With MACE-MPA-0+D3(BJ) (machine-learned potential), we obtain for Ca2TiSnO6 [R3] a formation energy of -2.91 eV per atom.
With GGA-PBE, we obtain for a (11-20)-oriented surface of SnGe₂ [P3m1] (film thickness: 4.2 Å, termination: H) (remark: doubtful: it includes the strain energy of another functional's geometry) a surface energy relative to the bulk and H2 molecules of 0.370 J/m².
With GGA-PBEsol, we obtain for a (100)-oriented surface of molybdenum diphosphide [C2/m] (film 7.4 angstroms in thickness) a work function of 4.72 eV.
With GGA-PBE, we obtain for a Mo_Fe center in Fe₂Ni [P-3m1] (substituted fraction x = 1/18) (remark: doubtful) a lattice constant a of 4.050 Å, a lattice constant c of 2.470 Å, a mean distance from the doped site to its 8 nearest neighbours of 2.517 Å and a change in volume per atom of 0.638 %.
Calculations on a slab model of the (11-20) surface of thallium bismuth ditelluride (approximately 11 Å thick, with Sb on the outermost Bi sites) with GGA-PBEsol yield an electron affinity of 4.38 eV.
With rSCAN, we obtain for a 2D slab of 2H-niobium(IV) sulfide (4-layer stack) a density of states within about 0.2 eV of the Fermi level of 0.838 states/eV per atom.
Calculations on a neutral Liᵢ center in HfZr₂GeO₈ [Pm] (supercell size: 24 atoms, reference: pure elements) with MACE-MPA-0 (machine-learned potential) yield a formation energy of -2.19 eV.
Calculations on the (101) surface of NiGa2Se4 [I-42m] (9.8 Å film) with PET-OMat-S (machine-learned potential) yield a surface energy of 0.40 J/m².
With GGA-PBE, we obtain for lutetium orthoaluminate [R3c] a highest zone-centre vibration of the computed cell of 716.1 cm⁻¹.
With GGA-PBE, we obtain for a (100)-oriented surface of SnGeO₄ [I-4m2] (film 7.8 angstroms in thickness) an ionization potential of 6.79 eV.
With GGA-PBE, we obtain for a neutral V_Zn center in CdZnS₂ [P3m1] (supercell of 36 atoms) a mean outward shift of the defect site's first shell of neighbours of 0.061 Å and a largest shift of a host atom of 0.221 Å.
With GGA-PBEsol, we obtain for a (010)-oriented surface of hafnium(IV) silicate [Cmmm] (film 13.0 angstroms in thickness) an electron affinity of 5.72 eV.
With PET-MAD-S 1.6+D3(BJ) (machine-learned potential), we obtain for indium(II) telluride [R3m] a volume of 35.2 Å³ per atom. Experiment gives InTe (Fm-3m) a volume of 29.22 Å³/atom (diffraction).
With GGA-PBEsol, we obtain for a (10-10)-oriented surface of BaTaS₃ [P6₃/mmc] (film 11.7 angstroms in thickness) (remark: doubtful) a density of states within about 0.2 eV of the Fermi level of 0.297 states/eV per atom.
Calculations on In₅PAs₂Sb₂ [R3m] with PET-MAD-S 1.6 (machine-learned potential) yield a shear modulus (Hill average) of 23.37 GPa, a Young's modulus (Hill average) of 60.82 GPa, an elastic constant C11 of 86.05 GPa, an elastic constant C12 of 34.68 GPa, an elastic constant C13 of 30.52 GPa and an elastic constant C33 of 96.02 GPa.
With GGA-PBE, we obtain for BaLiAgGeSe₄ [I-4] a theoretical widest gap near the Fermi level of 0.899 eV and a theoretical gap between filled and empty levels of 0.899 eV.
Calculations on the (110) surface of Ir4ZnAlB4 [C2/m] (8.5 Å film) with PET-OMat-S (machine-learned potential) yield a surface energy of 1.81 J/m².
With GGA-PBE, we obtain for CrMoCN [P3m1] (remark: doubtful; without LO-TO splitting) a highest zone-center phonon frequency of 687 cm⁻¹.
With GFN1-xTB (tight binding), we obtain for a 2D slab of B₃P₂N a mean in-plane Young's modulus of the sheet of 157.4 N/m.
With PBE+D3(BJ), we obtain for a (100)-oriented surface of In₄AlP₅ [I-4] (film 18.5 angstroms in thickness) (remark: doubtful: it includes the strain energy of another functional's geometry) a surface energy of 1.10 J/m².
Calculations on BSbO4 [I-4] with GGA-PBEsol yield a theoretical widest gap near the Fermi level of 2.627 eV and a theoretical gap between filled and empty levels of 2.627 eV.
Calculations on cubic La2O3 [Ia-3] with GGA-PBEsol yield a formation energy of -3.46 eV per atom. As measured, La2O3 (P-3m1) has a formation enthalpy of -430.5 kcal/mol, or -3.734 eV/atom (298 K).
Calculations on a (11-20)-oriented surface of CdHgBeTe₃ [P3m1] (film 8.9 angstroms in thickness) with SevenNet-l3i5+D3(BJ) (machine-learned potential) yield a surface energy of 0.26 J/m².
With MACE-MPA-0 (machine-learned potential), we obtain for a Ge_Si center (site 3 of 4) in SnSi₄C₅ [P3m1] (substituted fraction x = 1/12) a substitution energy of 1.18 eV.